First-principles data

formula, space group, system, lab value, functional, result
Zr4HfC4, I4/m, -, -, r2SCAN meta-GGA, volume 14.5 Å³/atom
Ga2MgSiN4, Pmn21, -, -, r2SCAN meta-GGA, shear modulus 113 GPa; Young's modulus 283 GPa
(01-12)-oriented 3R-ScCuO2 surface, -, -, -, r2SCAN meta-GGA, surface energy 0.86 J/m2
V2Cu2O7, Fdd2, -, V2Cu2O7 (phase not stated): bulk modulus = 64 GPa, r2SCAN meta-GGA, bulk modulus 81 GPa
CaAsP2, P-1, -, -, r2SCAN meta-GGA, energy of formation -0.69 eV/atom
KNa2ScI6, R3, (01-15) surface, -, r2SCAN+rVV10, surface energy 0.20 J/m2
Zn2CaP2, P-3m1, -, -, r2SCAN meta-GGA, density 4.07 g/cm³; energy above competing phases -104 meV/atom; cohesive energy 3.21 eV/atom
Hf2NbAl, Cmcm, (110) surface, -, r2SCAN meta-GGA, work function 3.93 eV
Ti3PbO7, P21/m, -, -, HSE06 hybrid DFT, Young's modulus in HSE06 190 GPa; shear modulus in HSE06 74 GPa; bulk modulus in HSE06 149 GPa; acoustic impedance 37.77 MRayl
CoWB, Pnma, -, volume = 10.20 Å³/atom (diffraction), r2SCAN meta-GGA, volume 10.1 Å³/atom
RuGaO4, Cmmm, -, -, r2SCAN meta-GGA, largest atomic moment 1.51 μB; magnetisation 0.00 T; size of the spin polarisation at Fermi level 0.00 %; lead of parallel spins over the best other order -31 meV per magnetic atom
(20-21)-oriented PbTe surface, P63/mmc, -, -, r2SCAN+rVV10, surface energy 0.41 J/m2
InTeS, P21/c, -, -, r2SCAN+rVV10, shear modulus 18 GPa; Young's modulus 45 GPa
Ni3Co13, Amm2, -, -, r2SCAN meta-GGA, shear modulus 100 GPa; Young's modulus 261 GPa
VMn2Ge, Fm-3m, -, -, r2SCAN meta-GGA, net moment 1.23 μB/atom
pyrochlore Pt2Y2O7, -, -, -, HSE06 hybrid DFT, calculated band gap 3.15 eV
Mg2SiO4, Cmc21, -, -, diffusion Monte Carlo on cohesion (with LDA's fixed nodes), cohesive energy by diffusion Monte Carlo 5.62 eV per atom
henmilite (Ca2CuB2O12H12), -, -, -, r2SCAN+rVV10, energy of formation -1.69 eV/atom
(101)-oriented InCs4I5 surface, P4, -, -, r2SCAN+rVV10, surface energy 0.28 J/m2
Ba4P2O, I4/mmm, -, -, diffusion Monte Carlo on cohesion (with LDA's fixed nodes), cohesive energy by diffusion Monte Carlo 4.07 eV per atom
Ru2Mo, C2/m, -, -, "r2SCAN, from the Fermi surface", mean plasma frequency 5.55 eV
ScCu3Se3, R-3, -, -, HSE06 hybrid DFT, calculated least direct gap 1.83 eV; calculated band gap with spin-orbit coupling 1.57 eV
SnCs2O2, P-1, -, -, DD-r2SCANH with spin-orbit coupling, calculated band gap 3.31 eV
Al10MgO16, R3m, -, -, diffusion Monte Carlo on cohesion (with LDA's fixed nodes), cohesive energy by diffusion Monte Carlo 6.35 eV per atom
V4SrO10, P-1, transition: Curie, -, HSE06 fit to orders, Curie-Weiss temperature by the fit to orders in HSE06 1 K
Sc2OTe2, C2/m, -, -, r2SCAN meta-GGA, energy of formation -2.18 eV/atom
(110)-oriented Ga2BaSiS6 surface, P1, -, -, r2SCAN meta-GGA, surface energy 0.46 J/m2
RbBaSiO4H, P21, -, -, r2SCAN meta-GGA, shear modulus 29 GPa; Young's modulus 74 GPa
Fe4Sr2GeP3, P4mm, -, -, r2SCAN meta-GGA, density 5.15 g/cm³; energy above competing phases 60 meV/atom; cohesive energy 4.25 eV/atom; states at Fermi level 0.66 per eV per atom
Cs2Mg(SO4)2·6H2O, P21/c, -, "volume = 11.77 Å³/atom (293 K, diffraction)", r2SCAN+U+rVV10, volume 11.3 Å³/atom
Co3SnB, Pm-3m, -, -, r2SCAN meta-GGA, bulk modulus 188 GPa
TmMgZn, P-62m, -, -, r2SCAN+rVV10, density 6.69 g/cm³; states at Fermi level 0.64 per eV per atom